{"formula": "monoclinic AuInSn", "sg": "Cm, monoclinic", "case": "(001) in-plane biaxial strain of +3%", "xc": "DFT (LDA)", "atomic volume [Å3/atom]": 24}
{"formula": "Al3GaO6", "sg": "R-3", "case": "R-3 order with 50% unlike pairs", "xc": "DFT-PBEsol", "theoretical VBM–CBM gap [eV]": 4.8, "measured": "Al3GaO6 (alloy, R-3c): band gap 7.88 eV (film, XPS energy-loss onset)"}
{"formula": "hexagonal La2O3", "sg": "P-3m1, trigonal", "xc": "PET-OMat-S (machine-learned potential)", "atomic volume [Å3/atom]": 17, "measured": "La2O3 (Ia-3): volume 18.62 Å³/atom (diffraction)"}
{"formula": "orthorhombic ZrTe2", "sg": "Cmce, orthorhombic", "xc": "SevenNet-0 (machine-learned potential)", "remark": "doubtful: it includes the strain energy of another functional's geometry", "formation energy per atom [eV per atom]": -0.9, "measured": "ZrTe2 (P-3m1): formation enthalpy -294.1 kJ/mol, or -1.016 eV/atom (powder, 298.15 K, fluorine combustion calorimetry)"}
{"formula": "Li3N", "sg": "P6/mmm", "case": "+0.5% uniaxial strain along [0001]", "xc": "DFT-PBEsol", "remark": "without LO-TO splitting", "ω_max(Γ) [cm⁻¹]": 671}
{"formula": "orthorhombic Fe2Co2PtNi3", "sg": "Pmm2, orthorhombic", "case": "-1.6% strain applied along the [100] axis", "xc": "DFT-PBE", "distance from platinum to the furthest atom in its first coordination sphere [angstrom]": 2.626, "average lateral strain [%]": 0.620}
{"formula": "CoNiB", "sg": "Fmmm", "xc": "DFT-PBEsol", "electronic density of states near the Fermi level (within about 0.2 eV) [states/eV per atom]": 0.810, "spin polarization near E_F [%]": -17.32, "maximum atom-resolved spin moment [μ_B]": 0.607}
{"formula": "orthorhombic NiZn3Fe8O16", "sg": "Pmm2, orthorhombic", "xc": "PBE+U", "formation energy per atom [eV per atom]": -1.7}
{"formula": "tetragonal Pb2ZrSnO6", "sg": "P4mm, tetragonal", "case": "(100) in-plane biaxial strain of -1.5%", "xc": "DFT-PBEsol", "atomic volume [Å3/atom]": 14}
{"formula": "tetragonal WMoO6", "sg": "P4cc, tetragonal", "case": "-1.5% strain applied along the [001] axis", "xc": "DFT-PBEsol", "remark": "doubtful", "effective mass of electrons [m_e]": 0.24}
{"formula": "monoclinic InYAlN3", "sg": "Cm, monoclinic", "xc": "DFT-PBE", "average distance from the Y site to its 4 nearest neighbors [angstrom]": 2.233}
{"formula": "trigonal K2PdC2", "sg": "P-3m1, trigonal", "xc": "DFT-HSE06", "theoretical VBM–CBM gap [eV]": 2.3, "measured": "optical gap 2.55 eV (at the absorption edge's inflection point, at an unstated temperature, by diffuse reflectance, on a powder)"}
{"formula": "trigonal Zn2SeTe", "sg": "P3m1, trigonal", "xc": "PET-OMat-S (machine-learned potential)", "atomic volume [Å3/atom]": 27}
{"formula": "monoclinic Ga2Al2NP3", "sg": "Cm, monoclinic", "xc": "PBEsol+D3", "effective mass of electrons [m_e]": 0.20}
{"formula": "α-quartz GeO2", "case": "under 3 GPa", "xc": "DFT-PBEsol", "remark": "doubtful", "avg. NN distance r_NN [angstrom]": 1.748, "minimum first-shell coordination distance d_min of O [angstrom]": 1.748, "distance from oxygen to the furthest atom in its first coordination sphere [angstrom]": 1.757}
{"formula": "cubic MnS", "sg": "Fm-3m, cubic", "case": "under 2 GPa", "xc": "DFT-PBE", "atomic volume [Å3/atom]": 16, "measured": "MnS (F-43m) at ambient pressure: volume 21.95 Å³/atom (diffraction)"}
{"formula": "orthorhombic CaYAl8", "sg": "Cmmm, orthorhombic", "case": "-1.2% strain applied along the [010] axis", "xc": "PET-OMAD-S (machine-learned potential)", "E(ε) − E(0) [meV/atom]": 0.684, "σ (uniaxial, tension positive) [GPa]": -0.917}
{"formula": "Hf2ZrGeO8", "sg": "Amm2", "xc": "DFT-PBEsol", "atomic volume [Å3/atom]": 11}
{"formula": "rutile VO2", "xc": "DFT (LDA)", "electronic density of states near the Fermi level (within about 0.2 eV) [states/eV per atom]": 0.796, "maximum atom-resolved spin moment [μ_B]": 0.011}
{"formula": "trigonal MgCd3Zn2O6", "sg": "P3m1, trigonal", "case": "0% unlike-species pairs, P3m1 ordering", "xc": "DFT-PBE", "D_calc [g/cm³]": 5.570, "avg. NN distance r_NN [angstrom]": 2.062, "cell parameter a [angstrom]": 3.447, "c [angstrom]": 34.08}
{"formula": "orthorhombic VTaSi2", "sg": "Pmmm, orthorhombic", "case": "under 10 GPa", "xc": "revPBE", "electronic density of states near the Fermi level (within about 0.2 eV) [states/eV per atom]": 0.566}
{"formula": "wurtzite AlAs", "sg": "P63mc, hexagonal", "xc": "GW (G0W0 from PBE)", "theoretical minimum direct energy gap [eV]": 2.453, "measured": "AlAs (zincblende, F-43m): smallest direct gap 2.95 eV (300 K)"}
{"formula": "TiMoCo", "sg": "Ima2", "case": "+2.4% biaxial strain in the (100) plane, other dimensions held", "xc": "EAM (force field)", "E(ε) − E(0) [meV/atom]": 21.43, "average in-plane stress (tensile positive) [GPa]": 9.175}
{"formula": "tetragonal Ga2AlSb3", "sg": "I-4m2, tetragonal", "case": "[110]–[001] shear strain: +1.5%", "xc": "HSE06@PBE", "theoretical VBM–CBM gap [eV]": 0.7}
{"formula": "tetragonal Pb3C2Ge", "sg": "I-4m2, tetragonal", "xc": "DFT (LDA)", "lowest optical-branch frequency at the BZ center (negative for an imaginary mode) [cm⁻¹]": 42.97}
{"formula": "Sr3GaN3", "sg": "P63/m", "xc": "DFT-PBEsol", "theoretical VBM–CBM gap [eV]": 0.6}
{"formula": "rhombohedral CdSnO3", "sg": "R32, rhombohedral", "case": "(0001)-plane biaxial strain: +3%, cell clamped out of plane", "xc": "MACE-MPA-0 (machine-learned potential)", "E(ε) − E(0) [meV/atom]": 24.96, "average in-plane stress (tensile positive) [GPa]": 9.314}
{"formula": "CaCdBr4", "sg": "P2/m", "xc": "PBE+D3(BJ)", "cell parameter a [angstrom]": 6.302, "lattice parameter b [angstrom]": 4.097, "c [angstrom]": 7.071, "D_calc [g/cm³]": 4.294, "avg. NN distance r_NN [angstrom]": 2.823, "∠(a, c) of the conventional cell [deg]": 90.34}
{"formula": "Ta2O5", "sg": "Pmmn", "xc": "GLLB-SC", "effective mass of electrons [m_e]": 0.56}
{"formula": "InGa3O6", "sg": "Cm", "case": "at 3 GPa", "xc": "PBE+D3(BJ)", "effective mass of electrons [m_e]": 0.21}
{"formula": "monoclinic Ga5AlP4As2", "sg": "Cm, monoclinic", "xc": "MACE-MPA-0 (machine-learned potential)", "bulk elastic modulus [GPa]": 81}
{"formula": "orthorhombic AlNbO4", "sg": "Pmn21, orthorhombic", "xc": "PBE+rVV10L", "m_h* (harmonic average over directions) [m_e]": 0.990}